Computed values

compound; space group; case; functional; remark; result; expt.
tetragonal yttrium disilicide; -; biaxially strained by +1% in the (001) plane; DFT-r2SCAN; -; strain component in the direction normal to (001) -1.469 %; -
ordered Ti0.5Hf0.5B; Amm2; -; rev-vdW-DF2; -; atomic volume 11.7 Å³ per atom; -
RbCd4P2Bi; R-3m; -; MACE-MPA-0 (machine-learned potential); -; softest optical mode frequency at q = 0 (negative if unstable) 33.21 1/cm; -
Ga2AlN2As; Imm2; -; DFT-PBEsol; -; "calculated density 5.240 g/cc; average distance from each atom to its closest neighbor 2.009 Å; cell length a 3.422 Å; unit-cell edge length b 10.28 Å; lattice parameter c 4.851 Å; mean distance d_avg of the 4 nearest atoms from the N site 1.985 Å"; -
Co3PdGeSi3; R3; -; DFT-HSE06; -; atomic volume 11.6 Å³ per atom; -
bismuth selenoiodide; P21/m; -; DFT (LDA); -; atomic volume 33.7 Å³ per atom; BiSeI (Pnma): volume = 32.34 Å³/atom (293 K, diffraction)
ordered Mg0.125Hg0.25Zn0.625Se; P3m1; -; revTPSS; doubtful: it includes the strain energy of another functional's geometry; formation energy from the elements -0.57 eV/atom; -
LaY4Cd; P4/mmm; -; DFT-PBEsol; -; "softest optical mode frequency at q = 0 (negative if unstable) 53.03 1/cm; phonon-induced electrical resistivity parallel to the basal plane at 300 K 76.80 uOhm cm; phonon-induced electrical resistivity in the c direction at 300 K 221.7 uOhm cm; electron-phonon interaction constant lambda 0.659; electron mean free path (EMFP) at 300 K 1.875 nm"; -
Sc4CuPd3; P4/mmm; -; DFT-r2SCAN; -; formation energy from the elements -0.78 eV/atom; -
Cs2PdSe2; Immm; in the Cs2PdS2 lattice; r²SCAN+D3(BJ)-ATM; -; "softest optical mode frequency at q = 0 (negative if unstable) 35.41 1/cm; mean high-frequency relative permittivity 6.137; n_avg (long-wavelength limit, mean over directions) 2.477"; -
Ba2AuP; Fm-3m; +1.5% biaxial strain in the (111) plane, other dimensions held; DFT-PBEsol; without LO-TO splitting; ω_max(Γ) 143 1/cm; -
BeZn2S3; Imm2; -; DFT (LDA); -; formation energy from the elements -1.00 eV/atom; -